Computed values

Formula	Space group	Theory	Remark	Calculated band gap E_g [eV]	lab value
Rb3GdBr6	C2/c	HSE06 hybrid DFT	-	5.3	-
neodymium oxysulfide (Nd2O2S)	P-3m1	DD-r²SCANH	4f levels left out	4.6	optical gap 4.28 eV (at an unstated temperature)
hexagonal lanthanum oxide	-	an optimally tuned hybrid with spin-orbit coupling	-	5.8	band gap 5.7 eV
KZnAs	P63/mmc	r2SCAN meta-GGA	-	0.8	-
Nb3TeI7	R3m	DD-r²SCANH with spin-orbit coupling	-	1.3	-
γ-germanium nitride	Fd-3m	DD-RSH-CAM with spin-orbit coupling	-	3.8	-
Cu2Al3	P-3m1	r2SCAN meta-GGA	-	0.0	-
mercurous nitrate (HgNO3)	P2_1	HSE06+D3	-	4.4	-